hexagonal BaHTeI in P6_3mc, #186 by DFT-LDA (remark: doubtful: it relaxed to a cell whose proportions differ from the given one's by over 8%) => electron effective mass m* 0.47 m_e
tetragonal CdBeGeO4 in I-4, #82 by r2SCAN+D3(BJ) => cell volume per atom 11.9 Å³/atom
orthorhombic MoNb2O8 in Cmm2, #35, under biaxial strain of +1% in the (001) plane by HSE (remark: doubtful: two programs disagree under PBEsol) => energy relative to the unstrained structure 4.070 meV per atom
orthorhombic SrGeOSe2 in P2_12_12_1, #19 by r²SCAN => a-axis lattice constant 4.697 angstrom, b-axis lattice constant 8.379 angstrom, lattice constant c 12.66 angstrom, crystallographic density Dx 4.454 g/cm3, avg. NN distance rNN 2.138 angstrom; vs experimental value: density = 4.6 g/cm³ (orthorhombic, X-ray diffraction)
monoclinic ZrHgCu2S2Te2 in C2, #5 by TASK => theoretical VBM–CBM gap 0.50 eV
post-perovskite MgGeO3, under biaxial strain of +1% in the (001) plane by DFT-LDA => theoretical VBM–CBM gap 2.71 eV; vs experimental value: unstrained MgGeO3 (Pbca): optical gap = 5.68 eV (polycrystal, 295 K, diffuse reflectance)
hexagonal Sn2Ta in P6_222, #180 by r²SCAN => cell volume per atom 20.5 Å³/atom; vs experimental value: Sn2Ta (Fddd): volume = 22.04 Å³/atom (diffraction)
trigonal TiZrHfSe6 in P312, #149, under biaxial strain of +1.5% in the (0001) plane by r2SCAN+D3(BJ) => cell volume per atom 24.7 Å³/atom
tetragonal Ir4FeLa2Si3 in P-4m2, #115 by GGA-PBEsol (remark: not the ground state; without LO-TO splitting) => ω_max(Γ) 429 cm-1
monoclinic Cd2LuYP2O2 in P2/m, #10 by HSE => theoretical VBM–CBM gap 1.41 eV
hexagonal MoO3 in P6_3, #173 by DFT-LDA => electron effective mass m* 1.16 m_e
orthorhombic Si4CN3 in Cmmm, #65 by PET-MAD-S 1.6 (machine-learned potential) => heat of formation 0.31 eV atom⁻¹
tetragonal AgNa2TlO2 in I4/mmm, #139 by MS0 => mean density of states in a window of roughly ±0.2 eV centred on EF 0.041 states/eV per atom
rhombohedral ZrHf2N2 in R3m, #160, under 2.5 GPa pressure by r²SCAN => volume change -1.125 %
calcite-type FeBO3 in R-3c by TPSS => magnetic moment 0.00 μB per atom
tetragonal K2GeBr6 in I4/m, #87, at the lattice parameters of K2GeCl6 by SevenNet-l3i5 (machine-learned potential) => K0 30 GPa
hexagonal MgSnSeTe in P6_3mc, #186 by r2SCAN+rVV10 => hole effective mass (harmonic mean over directions) 0.459 m_e
hexagonal ZnLuGe in P6_3/mmc, #194 by HSE (remark: doubtful: it relaxed to a cell whose proportions differ from the given one's by over 8%) => heat of formation -0.58 eV atom⁻¹
tetragonal PbBa2GeO6 in P4/mmm, #123 by SevenNet-l3i5 (machine-learned potential) => wavenumber of the lowest-lying optical phonon at the Brillouin zone centre (negative if imaginary) -230.0 cm-1
orthorhombic SnTi8GeN4O2 in Imm2, #44, under biaxial strain of -2.4% in the (001) plane by GGA-PBEsol => mean density of states in a window of roughly ±0.4 eV centred on EF 0.481 states/eV per atom, energy relative to the unstrained structure 16.72 meV per atom, half-trace of the in-plane stress tensor (compression negative) -10.07 GPa
tetragonal TiZrSr2O6 in P4/mmm, #123, at the lattice parameters of Ca2ZrTiO6 by HSE => theoretical Eg (direct) 3.758 eV
tetragonal In6NiCoPd4 in I4/mmm, #139 by GGA-PBEsol => heat of formation -0.35 eV atom⁻¹
WRuCu in I4mm, -1% biaxial strain in the (110) plane by GGA-PBEsol => mean density of states in a window of roughly ±0.2 eV centred on EF 0.929 states/eV per atom, ⟨vF⟩ 2.227 10⁵ m/s, energy relative to the unstrained structure 5.159 meV per atom, half-trace of the in-plane stress tensor (compression negative) -5.955 GPa
La2Ni4InSi3 in P-4m2 by BEEF-vdW => mean density of states in a window of roughly ±0.2 eV centred on EF 0.709 states/eV per atom